{"formula": "Zr3Ta2BeSi3", "sg": "P63/mcm, no. 193", "case": "nonmagnetic calculation", "xc": "r2SCAN meta-GGA", "bulk modulus B0 [GPa]": 170}
{"formula": "Na2HgS2", "sg": "C2/m, no. 12", "xc": "r2SCAN meta-GGA", "bulk modulus B0 [GPa]": 20}
{"formula": "TaWB2O8", "sg": "I-4m2, no. 119", "xc": "r2SCAN meta-GGA", "bulk modulus B0 [GPa]": 287}
{"formula": "Li2BeO2", "sg": "P21/c, no. 14", "xc": "r2SCAN meta-GGA", "bulk modulus B0 [GPa]": 84}
{"formula": "Co4Al2O9", "sg": "P-3c1, no. 165", "xc": "r2SCAN+U", "bulk modulus B0 [GPa]": 267}
{"formula": "Mg3TeO6", "sg": "R3, no. 146", "xc": "r2SCAN meta-GGA", "bulk modulus B0 [GPa]": 151}
{"formula": "Ti3TaNb6", "sg": "P4mm, no. 99", "xc": "DFT (PBE)", "bulk modulus B0 [GPa]": 149}
{"formula": "Ni2NbAl", "sg": "Fm-3m, no. 225", "xc": "DFT (PBE)", "bulk modulus B0 [GPa]": 183}
{"formula": "Gd4Ag9In3", "sg": "I4/mmm, no. 139", "xc": "r2SCAN meta-GGA", "bulk modulus B0 [GPa]": 79}
{"formula": "corundum-type Ti2O3", "sg": "R-3c, no. 167", "case": "nonmagnetic calculation", "xc": "r2SCAN+U", "bulk modulus B0 [GPa]": 215, "measured": "Ti2O3 (R-3c): bulk modulus = 206 GPa (powder, synchrotron X-ray diffraction in a diamond anvil cell)"}
{"formula": "GdSb2O4I", "sg": "P4/mmm, no. 123", "xc": "r2SCAN meta-GGA", "bulk modulus B0 [GPa]": 76}
{"formula": "LaTaO4", "sg": "Cmcm, no. 63", "xc": "DFT (PBE)", "bulk modulus B0 [GPa]": 134}